When rhombohedral vanadium molybdenum nickel silicide (V2MoNiSi2) (R3m, No. 160) is calculated with PET-OMat-S (machine-learned potential), the lowest q = 0 optical phonon frequency ν_opt (minus sign if imaginary) is 117.0 cm^-1.

When 2H delafossite cuprous aluminate (pressure: 12 GPa) is calculated with GGA-PBEsol (remark: without LO-TO splitting), the highest phonon wavenumber at q = 0 (without LO–TO splitting) is 888 cm^-1. Experiment gives CuAlO2 (delafossite, R-3m) at ambient pressure a highest zone-centre phonon of 767 cm⁻¹ (powder, Raman spectroscopy).

We ran SevenNet-l3i5 (machine-learned potential) on ScAlO3 (Cm) and found that its formation enthalpy is -3.1 eV/atom.

We ran PBE+U on KBa2V3O9 (P-3m1) and found that its unit cell dimension a is 5.609 Å and its lattice constant c is 6.806 Å.

We ran r²SCAN on MgAgAs-type TiPtGe and found that its V/N is 18 Å3/atom.

When tetragonal copper(II) selenide (P4/nmm, No. 129) ((001) in-plane biaxial strain of +2.4%, no out-of-plane cell relaxation) is calculated with PBE+D3(BJ), the lowest q = 0 optical phonon frequency ν_opt (minus sign if imaginary) is 98.19 cm^-1.

We ran DFT-LDA on orthorhombic cadmium vanadium oxide (CdVO3) (Cmcm, No. 63) (relaxed from Cmcm) and found that its formation enthalpy is -2.0 eV/atom.

We ran GGA-PBEsol on tetragonal strontium cobalt arsenide (SrCo2As2) (I4/mmm, No. 139) (+4.5% shear deformation between [001] and [110]) and found that its density of electronic states g(E) within roughly 0.2 eV on either side of the Fermi level is 0.714 states/eV per atom, its spin polarization near EF is 28.24 %, its max. atomic spin moment ms is 0.430 μB, its elastic strain energy is 5.101 meV per atom and its τ is 2.072 GPa.

When trigonal intermetallic TaNb2TiCo8 (P3m1, No. 156) is calculated with GGA-PBE, the V/N is 13 Å3/atom.

When rhombohedral Al2 N1 P1 (R3m, No. 160) ((0001) in-plane biaxial strain of +1.5%, no out-of-plane cell relaxation) is calculated with GGA-PBE, the lowest q = 0 optical phonon frequency ν_opt (minus sign if imaginary) is 152.6 cm^-1.

When Pd (Cmcm) is calculated with GGA-PBEsol, the density of electronic states g(E) within roughly 0.2 eV on either side of the Fermi level is 1.593 states/eV per atom, the average Fermi velocity is 3.241 10⁵ m/s and the structural energy difference ΔE relative to the fcc phase is 167.7 meV per atom.

When rock-salt quicklime (Fm-3m, No. 225) ((001) biaxial strain, ε = +3%) is calculated with r2SCAN+D3(BJ)-ATM, the lowest q = 0 optical phonon frequency ν_opt (minus sign if imaginary) is 218.0 cm^-1 and the mean high-frequency relative permittivity is 3.506. Experiment gives unstrained CaO (rock-salt, Fm-3m) an electronic permittivity of 3.3.

When hexagonal Ge5 Si1 (P-62m, No. 189) is calculated with HSE, the computed lowest direct bandgap is 0.493 eV.

When trigonal antimony triiodide ((0001) biaxial strain, ε = -0.5%) is calculated with PBE+D3(BJ) (remark: without LO-TO splitting), the highest phonon wavenumber at q = 0 (without LO–TO splitting) is 165 cm^-1. In the lab, unstrained SbI3 (R-3) shows a highest zone-centre phonon of 177 cm⁻¹ (powder, Au mode, dispersed in Nujol, infrared absorption).

When trigonal niobium tin sulfide (NbSn2S6) (P-3m1, No. 164) (pressure: 3 GPa) is calculated with DFT-LDA, the density of electronic states g(E) within roughly 0.2 eV on either side of the Fermi level is 0.256 states/eV per atom.

When L10 PtPd ((001) in-plane biaxial strain of -1.5%, no out-of-plane cell relaxation) is calculated with MACE-MPA-0 (machine-learned potential) (remark: without LO-TO splitting), the highest phonon wavenumber at q = 0 (without LO–TO splitting) is 205 cm^-1.

When rhombohedral cadmium mercury zinc sulfide (CdHgZn3S5) (R3m, No. 160) ((0001) biaxial strain, ε = -0.8%) is calculated with r²SCAN, the hole conductivity effective mass (directional harmonic mean) is 0.442 m_0, the elastic strain energy is 1.169 meV per atom and the mean in-plane stress σ∥ (positive = tensile) is -0.965 GPa.

We ran rev-vdW-DF2 on trigonal F1 Sb1 Ta1 (P3m1, No. 156) and found that its V/N is 19 Å3/atom.

When rhombohedral Ge4 N8 Si1 Sn1 (R3m, No. 160) ((0001) biaxial strain, ε = -1%) is calculated with GGA-PBEsol, the unit cell dimension a is 5.794 Å, the lattice constant c is 14.51 Å, the volumetric mass density is 6.488 g/cm3, the avg. NN distance rNN is 1.890 Å, the shortest Si nearest-neighbour distance is 1.792 Å and the maximum distance from Si to its first-shell neighbors is 1.891 Å.

We ran GGA-PBE on trigonal Ge1 O8 Si2 Zr1 (P3, No. 143) (pressure: 8 GPa) and found that its V/N is 16 Å3/atom.

We ran GGA-PBEsol on PdAg2ZnAl4 (Amm2) (-0.8% biaxial strain in the (010) plane) (remark: doubtful) and found that its density of electronic states g(E) within roughly 0.2 eV on either side of the Fermi level is 0.227 states/eV per atom and its elastic strain energy is 0.404 meV per atom.

When orthorhombic cesium lead oxide (Cs2PbO3) (Cmc21, No. 36) is calculated with GGA-PBEsol, the lowest q = 0 optical phonon frequency ν_opt (minus sign if imaginary) is 43.33 cm^-1, the mean high-frequency relative permittivity is 4.077 and the mean long-wavelength refractive index is 2.019.

When B2 RuGa (Pm-3m, No. 221) is calculated with rev-vdW-DF2, the density of electronic states g(E) within roughly 0.2 eV on either side of the Fermi level is 0.963 states/eV per atom, the average Fermi velocity is 4.550 10⁵ m/s, the arithmetic mean of the Voigt and Reuss shear moduli is 90.63 GPa, the VRH Young's modulus is 237.1 GPa, the single-crystal elastic constant C11 is 299.3 GPa and the single-crystal elastic constant C12 is 159.0 GPa.

When a sheet of Ga2 Se1 Te2 (lattice parameters set to Sb2SeTe2 values) is calculated with GGA-PBE (remark: doubtful), the density of electronic states g(E) within roughly 0.2 eV on either side of the Fermi level is 0.679 states/eV per atom.

When tetragonal Li2 O6 Si1 W1 (P4/m, No. 83) is calculated with GGA-PBEsol, the formation enthalpy is -2.3 eV/atom.

We ran RPBE on CuPt-ordered Ga2PAs (R3m, No. 160) ((0001) biaxial strain, ε = +2.25%) (remark: without LO-TO splitting) and found that its highest phonon wavenumber at q = 0 (without LO–TO splitting) is 331 cm^-1.

We ran DFT-LDA on orthorhombic iron nickel boride (FeNiB) (Ima2, No. 46) (pressure: 4 GPa) and found that its net spin moment is 0.6 μ_B/atom.

When tetragonal strontium disulfide (I4/mcm, No. 140) is calculated with HSE06@PBE, the computed Eg is 2.3 eV. As measured, SrS2 (C2/c) has a band gap of 2.47 eV (nanostructure, diffuse reflectance).

We ran GGA-PBE on trigonal S3 Se1 W2 (P-3m1, No. 164) (remark: doubtful: it includes the strain energy of another functional's geometry) and found that its formation enthalpy is -0.8 eV/atom.

When orthorhombic intermetallic Mn2PtNi (Pmmm, No. 47) ((001) biaxial strain, ε = +0.5%) is calculated with DFT-LDA (remark: doubtful), the V/N is 11 Å3/atom.

When YScTa2Ga4As4 (C222) (-1% uniaxial strain along [100]) is calculated with GGA-PBEsol, the unit cell dimension a is 8.744 Å, the cell length b is 9.067 Å, the lattice constant c is 5.163 Å, the volumetric mass density is 8.716 g/cm3, the avg. NN distance rNN is 2.686 Å and the shortest Y nearest-neighbour distance is 2.764 Å.

When trigonal cadmium zinc sulfide (CdZnS2) (P3m1, No. 156) is calculated with PET-OMAD-S (machine-learned potential), the V/N is 22 Å3/atom.